First-principles data

* monoclinic Hg3Zn5S8 (Pm): PET-OMAD-S (machine-learned potential) atomic volume 21.3 Å³/atom
* tetragonal BaTiO3, +2.4% uniaxial strain parallel to [001]: DFT-PBE atomic volume 13.7 Å³/atom [expt.: unstrained BaTiO3 (P4mm): volume = 12.86 Å³/atom (diffraction)]
* bct Sn (I4/mmm): DFT-PBE (remark: doubtful) atomic volume 27.8 Å³/atom [expt.: volume = 29.51 Å³/atom (diffraction)]
* TaTi2PtSi4 (Pmmm): PET-OMat-S (machine-learned potential) atomic volume 15.0 Å³/atom
* AuGaNBr (R3m): DFT-r2SCAN atomic volume 17.9 Å³/atom
* hexagonal WMoSe4 (P-6m2), biaxial ε∥ = -1.2%, (0001) plane: PET-MAD-S 1.6+D3(BJ) (machine-learned potential) atomic volume 20.3 Å³/atom
* orthorhombic PrCoGa (Pnma): DFT-PBE atomic volume 19.3 Å³/atom [expt.: volume = 19.17 Å³/atom (diffraction)]
* rhombohedral Cs3RbClI3 (R-3m), biaxial ε∥ = +1%, (10-10) plane: DFT-PBEsol atomic volume 42.8 Å³/atom
* Ge2SiN4 (I-42d), -2.25% biaxial strain in the (100) plane: PET-OMAD-S (machine-learned potential) atomic volume 10.5 Å³/atom
* monoclinic TaW6 (C2/m), biaxial ε∥ = -1.2%, (001) plane: DFT-r2SCAN atomic volume 15.9 Å³/atom
* monoclinic Ge5SiN8 (Pm), -1% uniaxial strain parallel to [001]: DFT-PBE atomic volume 12.3 Å³/atom
* tetragonal SrPbNb2O6 (P4/mmm), -2% uniaxial strain parallel to [001]: DFT-PBE atomic volume 13.4 Å³/atom